Computed values

When Na2ScO6I (R-3) is calculated with DFT-HSE06, the volume is 11.6 Å³ per atom.
We ran PET-OMAD-S (machine-learned potential) on Mg4Be2Te3Se2S (Cm) and found that its volume is 25.3 Å³ per atom.
We ran PBEsol+D3(BJ) on BaAg2O2 (I41/amd) and found that its volume is 17.4 Å³ per atom.
We ran DFT-PBEsol on Er2RuAu3Sn2 intermetallic (P-4m2) and found that its volume is 19.8 Å³ per atom.
When manganese iron cobalt germanide (Mn3Fe2Co6Ge) (Imm2) is calculated with PET-OMat-S (machine-learned potential), the volume is 11.7 Å³ per atom.
When Zr3Fe4In intermetallic (C2/m) is calculated with PET-OMat-S (machine-learned potential), the volume is 15.6 Å³ per atom.
We ran DFT-r2SCAN on TiNbCo16 (C2/m) (remark: doubtful) and found that its volume is 11.4 Å³ per atom.
When Au4In2SnSb (Pmm2) is calculated with r2SCAN+D3(BJ)-ATM, the volume is 21.5 Å³ per atom.
We ran N12 on MnFeAl intermetallic (P4/nmm) and found that its volume is 11.3 Å³ per atom.
We ran DFT-PBEsol on Ga4Al4As6BiSb (Pm) and found that its volume is 24.6 Å³ per atom.
We ran DFT-r2SCAN on Ca2Cu3AlSn4 intermetallic (P-4m2) and found that its volume is 21.6 Å³ per atom.
We ran MACE-MPA-0 (machine-learned potential) on Ca2IrZn6 intermetallic (P-3m1) and found that its volume is 18.4 Å³ per atom.
We ran SevenNet-0 (machine-learned potential) on yttrium tungsten oxide (YWO4) (C2/c) and found that its volume is 12.8 Å³ per atom.
When zinc metasilicate (R3c) is calculated with DFT-HSE06, the volume is 8.4 Å³ per atom. When ZnSiO3 (C2/c) is measured, the volume is 11.05 Å³/atom (diffraction).
We ran DFT-r2SCAN on Cr4W2GeSi (P4/mmm) and found that its volume is 13.2 Å³ per atom.
We ran HSE06+D3(BJ) on gallium tin telluride (GaSnTe) (C2/m) and found that its volume is 30.7 Å³ per atom.